[DFT-r2SCAN] CoGe2K3O7 (space group C2/c): largest on-site spin moment = 2.970 Bohr magnetons
[DFT-PBE] MoO8TiWZr (space group Pm) (remark: doubtful): largest on-site spin moment = 0.740 Bohr magnetons
[DFT-r2SCAN] barium nickel niobate (space group P-3m1): largest on-site spin moment = 1.700 Bohr magnetons; vs expt.: ordered moment = 1.81 μB (for Ni, 2 K, neutron powder diffraction)
[DFT-PBE] CoPV4 (space group P4/mcc): largest on-site spin moment = 0.000 Bohr magnetons
[PBE+U] Ag2F6Ni2O (space group Fd-3m): largest on-site spin moment = 1.830 Bohr magnetons
[PBE+U] Ag2NiO4Pt (space group Pc): largest on-site spin moment = 1.750 Bohr magnetons
[DFT-PBEsol] MnO2Zn (space group Cm): largest on-site spin moment = 4.117 Bohr magnetons
[DFT (LDA)] LiMn2S4 (space group I41/amd), same cell size and shape as LiMn2Se4: largest on-site spin moment = 3.282 Bohr magnetons
[DFT-PBEsol] Ba2CaIrO6 (space group Fm-3m), +2.4% uniaxial strain along [001] (remark: not the ground state): largest on-site spin moment = 1.100 Bohr magnetons, strain energy = 4.847 meV per atom, axial stress under uniaxial loading (tensile positive) = 4.387 GPa
[DFT-r2SCAN] Ba2CrF6O (space group Cc): largest on-site spin moment = 2.230 Bohr magnetons
[DFT-HSE06] VMoO5 (space group Amm2): largest on-site spin moment = 0.689 Bohr magnetons; vs expt.: VMoO5 (P4/n): ordered moment = 0.41 μB (for V, 2 K, neutron powder diffraction)
[DFT-r2SCAN] AgBaF6Mn (space group Cc): largest on-site spin moment = 3.770 Bohr magnetons